Computed values

calcium metaniobate (C2/m, #12), (001) in-plane biaxial strain of +1%, no out-of-plane cell relaxation
functional: DFT (PBEsol)
remark: without LO-TO splitting
highest zone-center phonon: 842 cm⁻¹
measured: unstrained CaNb2O6 (Pbcn): highest zone-centre phonon = 904 cm⁻¹ (powder, FT-Raman at room temperature)

Ag$_{5}$Ti (P$\bar{6}$2m, #189)
functional: PET-OMAD-S (machine-learned potential)
bulk modulus: 122 GPa

SrCr2F6 (P-31m)
functional: PET-OMat-S (machine-learned potential)
remark: without LO-TO splitting
highest zone-center phonon: 405 cm⁻¹

SnAgSb (P4/nmm)
functional: PET-OMat-S (machine-learned potential)
volume: 26.3 Å³ per atom